First-principles data

* ordered In0.5Ga0.5P0.5As0.5 (P1), P1 order with 58% unlike pairs: DFT-PBE density ρ 4.825 g/cm^3, mean nearest-neighbor separation 2.466 angstrom, lattice parameter a 7.146 angstrom, lattice constant b 7.162 angstrom, c-axis lattice parameter 8.280 angstrom
* CoCuLi4O4 (P2/m): DFT-PBE lattice parameter a 5.284 angstrom, lattice constant b 2.812 angstrom, c-axis lattice parameter 6.677 angstrom, density ρ 3.723 g/cm^3, mean nearest-neighbor separation 1.942 angstrom, conventional-cell β 105.6 deg
* TiLuO3Cl (C2/m), +1.6% biaxial strain in the (010) plane: DFT-PBE strain-induced change in total energy 3.232 meV per atom, half-trace of the in-plane stress tensor (compression negative) 2.350 GPa
* YSc3B2N6 (Cm): DFT-PBEsol calculated energy band gap 2.06 eV
* kalsilite (AlKSiO4) (P6_3), +2% biaxial strain in the (0001) plane, other dimensions held: DFT-PBEsol minimum optical phonon frequency ω_min at the Γ point (imaginary modes negative) 51.40 cm⁻¹, relative permittivity εr (electronic contribution, averaged over directions) 2.443, mean long-wavelength refractive index 1.563, optical birefringence (extraordinary minus ordinary) -0.008 [measured: unstrained AlKSiO4 (kalsilite, P63): refractive index 1.54 (at 589 nm, single listed value), size of the birefringence 0.005 (at 589 nm)]
* ordered Al1.5Ga0.5O3 (R3), at 4 GPa: GW (G₀W₀@PBE) calculated lowest direct bandgap 7.634 eV [measured: Al1.5Ga0.5O3 (alloy, R-3c): band gap 7.88 eV (film, XPS energy-loss onset)]
* Sr6CN2Te (P4/mmm), at 3 GPa: PET-OMAD-S (machine-learned potential) cell volume per atom 23.6 Å3/atom
* MgZnO2 (R-3m), -3% biaxial strain in the (0001) plane: MACE-MPA-0 (machine-learned potential) strain-induced change in total energy 19.65 meV per atom, half-trace of the in-plane stress tensor (compression negative) -10.94 GPa